Calculations on BiNaP₂S₆ [Pc, no. 7] with G0W0 with spin-orbit coupling yield a computed E_g of 2.09 eV.
Calculations on BiLi₂Na [Fm-3m, no. 225] with HSE06 yield a computed E_g of 0.85 eV.
Calculations on Tl₃SbTe₃ [P1, no. 1] with evGW0 yield a computed E_g of 0.87 eV.
Calculations on Na2TiWO6 [R3] with HSE06 yield a computed E_g of 5.38 eV.
With HSE06, we obtain for YLiRb₂F₆ [Fm-3m, no. 225] a computed E_g of 9.35 eV.
Calculations on ZnSrOSe [P6₃mc, no. 186] with HSE06 yield a computed E_g of 3.19 eV.
In experiments on BiI (C2/m), the band gap is 0.14 eV (ARPES on cleaved). Calculations on beta-bismuth monoiodide with HSE06 yield a computed E_g of 1.12 eV.
Calculations on AlLaH₆ [R-3m, no. 166] with HSE06 yield a computed E_g of 3.38 eV.
Calculations on lithium cyanamide [I4/mmm, no. 139] with HSE06 yield a computed E_g of 4.87 eV.
With r2SCAN+rVV10, we obtain for PdHfRb₂As₂ [P-4m2, no. 115] a computed E_g of 0.21 eV.
Calculations on AgBaP [P6₃/mmc, no. 194] with HSE06 yield a computed E_g of 0.75 eV.
In experiments on LiMgVO4 (Cmcm), the band gap is 3.43 eV (powder, UV-Vis diffuse reflectance). Calculations on LiMgVO4 [Cmcm] with HSE06 yield a computed E_g of 5.06 eV.